Simulation summary

When the (100) surface of CuGaS2 (space group Pmn21) (5.7 Å film) is calculated with PBE+D3, the electron affinity is 4.3 eV. We ran DFT-LDA on a nanosheet of orthorhombic germanium(II) sulfide (3-layer) (remark: doubtful) and found that its effective mass of electrons is 1.67 m_e. When tellurium (0001) (space group P3_121, no. 152) (d_slab = 10.0 Å) is calculated with HSEsol, the theoretical band gap E_g is 0.0 eV. Measurements on bulk Te (P3121) find a band gap of 0.33 eV. We ran DFT (PBE) on neutral antisite silicon on the cobalt sublattice (SiCo) (site 1 of 2) in CaZrCo4Si4 (space group C2/m, no. 12) (simulation box of 30 atoms) and found that its mean density of states in a window of roughly ±0.4 eV centred on E_F is 0.575 states/eV per atom.